Simulation summary

Compound	Symmetry	System	Theory	Remark	Calculated minimum direct band gap [eV]	measured
hafnium titanate	I-4m2, No. 119	at 10 GPa	PBE0	-	5.002	-
LaBiAl2O6	I-42m, No. 121	ε_biax = +3.6% in the (001) plane, all other strains zero	DFT-PBE	-	2.353	-
ZnCdGeSiO6	R3, No. 146	uniaxially strained by +3% along [0001]	r²SCAN+rVV10	-	3.131	-
HfSi5N8	I-4, No. 82	-	GLLB-SC	-	5.465	-
ScLaAl2O6	P-3m1, No. 164	-	DFT-HSE06	-	5.435	-
ScGe2SbS5	P3m1, No. 156	-	DFT-HSE06	-	1.091	-
MgAl4HfN6	Cm, No. 8	-	PBE0@PBE	-	5.910	-
WMoSe2Te2	P-6m2, No. 187	uniaxially strained by -2% along [11-20]	HSE06@PBE	-	1.429	-
GeSSe	-	nanosheet	DFT-PBE	doubtful: the gap is so narrow that the bands may be crossed or inverted	0.711	-
MoWSe4	P-6m2, No. 187	-	optB86b-vdW	-	1.284	MoWSe4 (alloy, P63/mmc): smallest direct gap = 1.6 eV (80 K, reflectance)
Na2LiF3	P-3m1, No. 164	biaxially strained by +1% in the (0001) plane	PBEsol+D3(BJ)	-	6.778	-
TaSbO5	Pm, No. 6	-	PBE0	-	4.264	-